Computed values

1. CdHg4SeTe4 (R3m), +1.5% biaxial strain in the (11-20) plane: SOGGA11 volume 38.2 Å³/atom
2. tetradymite-type Hf2PTe2 (R-3m): HSE06+D3(BJ) volume 23.0 Å³/atom
3. TiNiGa intermetallic (I4mm): PBEsol elastic Debye temperature 396.5 K
4. Sr2ZnO2I2 (C2/m): AM05 electron effective mass 0.32 m_e
5. Cr3Si (chromium silicide) (Fm-3m), uniaxial strain ε = +1.6% along [001]: r2SCAN-L (remark: doubtful) magnetic moment 0.50 μB/atom
6. GeBi4Te7 (P-3m1), uniaxial strain ε = -2.4% along [11-20]: HSE06 calculated band gap 0.93 eV [measured: unstrained GeBi4Te7 (P-3m1): band gap = 0.22 eV (0 K)]
7. TiTaWGa (F-43m): SCAN+rVV10 calculated band gap 0.00 eV
8. ordered PbSe0.8Te0.2 (R3m): PBEsol volume 31.6 Å³/atom
9. FrRb3Br4 (francium rubidium bromide) (Cmmm): PBEsol volume 42.5 Å³/atom
10. Nb6CN5 (R32): PBEsol lowest optical phonon at the zone centre (negative if imaginary) 205.1 cm⁻¹, resistivity from phonons at 300 K (in the basal plane) 17.59 μΩ cm, resistivity from phonons at 300 K (along c) 26.27 μΩ cm, electron-phonon coupling constant λ 0.185, electrons' mean free path at 300 K 9.688 nm
11. Hf5Ni3 intermetallic (P4/mmm): RPA@r2SCAN (remark: doubtful: it includes the strain energy of another functional's geometry) formation energy -0.30 eV/atom
12. tetragonal copper nitroprusside (FeCuC5N6O): HSE06 magnetic moment 0.07 μB/atom
13. Zn4SSeTe2 (P3m1): r2SCAN+D3(BJ) volume 24.4 Å³/atom
14. ZrNi2Si2 (I4/mmm), at 10 GPa: r2SCAN-L volume 13.0 Å³/atom [measured: ZrNi2Si2 (I4/mmm) at ambient pressure: volume = 13.61 Å³/atom (diffraction)]
15. BaPH (R3m): LDA calculated smallest direct gap 0.883 eV
16. 2H-ScCuO2, under uniaxial strain of +2% in the [0001] direction, other dimensions fixed: PBEsol (remark: doubtful: two programs disagree under PBEsol) energy relative to the unstrained cell 5.942 meV/atom
17. ZnSe (zinc selenide): r2SCAN+D3(BJ) volume 22.2 Å³/atom [measured: volume = 22.55 Å³/atom (diffraction)]
18. ReSSe (P-3m1): optB88-vdW density of states within about 0.2 eV of the Fermi level 0.685 states/eV per atom
19. Mg5SSe4 (Immm), +2.4% uniaxial strain along [010]: HSE06 calculated band gap 2.65 eV
20. CoNiAl2 intermetallic (P4/mmm): HSE06 density of states within about 0.2 eV of the Fermi level 0.182 states/eV per atom, spin polarisation near the Fermi level 18.15 %, largest spin moment on one atom 1.427 μB
21. MgCdSTe (Pmm2): revPBE0 calculated band gap 2.66 eV
22. MgGa2Se4 (I-42m), on the lattice of MgAl2Se4: HSE06 calculated smallest direct gap 2.221 eV [measured: unstrained MgGa2Se4 (defect chalcopyrite-like, tetragonal, I-4): band gap = 2.96 eV (powder, 300 K, UV-Vis-NIR diffuse reflectance)]
23. TiCuGaAl (Pmmm): PBEsol+DMFT largest lasting moment of a d shell in the paramagnet 0.178 μB, largest instantaneous moment of a d shell 1.664 μB, mass enhancement of the quasiparticles 1.147
24. AgCuSn intermetallic (I4mm): r2SCAN (remark: without LO-TO splitting) highest zone-center phonon 167 cm-1